GeS, sheet, -1.2% uniaxial strain in its plane, at right angles to a shortest lattice vector; GGA-PBEsol; electron affinity: 3.3 eV
YHg [Pm-3m, cubic]; MACE-MPA-0 (machine-learned potential); average volume per atom: 26 Å³/atom [lab value: volume 24.96 Å³/atom (diffraction)]
WTi3S3Se5 [Pm, monoclinic], +1.5% biaxial strain in the (001) plane; PBE+D3(BJ); maximum first-shell bond length around sulfur: 2.476 Å; ε_zz (z normal to the (001) plane): -0.865 %
Zn2HgSeTe2 [I-4m2]; r²SCAN; bulk modulus B: 50 GPa
cubic germanium(II) selenide, at 3 GPa; r²SCAN; computed bandgap: 0.0 eV [lab value: GeSe (orthorhombic) at ambient pressure: band gap 1.2 eV (approximate value)]
CdZnO2 [R3m, rhombohedral], +1% biaxial strain in the (0001) plane; GGA-PBE; average volume per atom: 15 Å³/atom
MnNiF4 [Cmmm, orthorhombic]; vdW-DF-C09 (remark: doubtful: it includes the strain energy of another functional's geometry); ΔE_f: -2.1 eV atom⁻¹
GaAlNP [P3m1, trigonal]; LDA; bulk modulus B: 122 GPa
Mg6ZnO7 [R-3m], -1.6% uniaxial strain along [0001]; PET-OMAD-S+D3(BJ) (machine-learned potential); elastic strain energy: 2.459 meV per atom; uniaxial tensile stress (negative in compression): -5.293 GPa
WMoTe4 [P-6m2, hexagonal]; WC; average electron effective mass: 0.40 m_e
Rb2MnSe2 [Ibam, orthorhombic], +2.4% biaxial strain in the (100) plane, other dimensions held; PET-OMat-S (machine-learned potential); elastic strain energy: 5.070 meV per atom; average in-plane stress (σ_xx + σ_yy)/2 (tensile > 0): 0.931 GPa
LaPd2Al3 [P6/mmm, hexagonal]; GGA-PBE; average volume per atom: 19 Å³/atom [lab value: volume 18.51 Å³/atom (diffraction)]
epsilon-cobalt monosilicide, -1.5% biaxial strain in the (001) plane; GGA-PBEsol (remark: without LO-TO splitting); top zone-centre optical mode: 460 cm-1 [lab value: unstrained CoSi (P213): highest zone-centre phonon 420 cm⁻¹ (single crystal, infrared reflectivity)]
In4GaP5 [Imm2, orthorhombic]; GGA-PBEsol; average electron effective mass: 0.06 m_e
thiospinel copper cobalt sulfide, at 10 GPa; GGA-PBEsol; lowest zone-centre optic mode frequency (negative when imaginary): 139.2 cm-1
RuWCN [P63mc, hexagonal]; r²SCAN; average DOS within approximately ±0.2 eV of the Fermi level: 0.587 states/eV per atom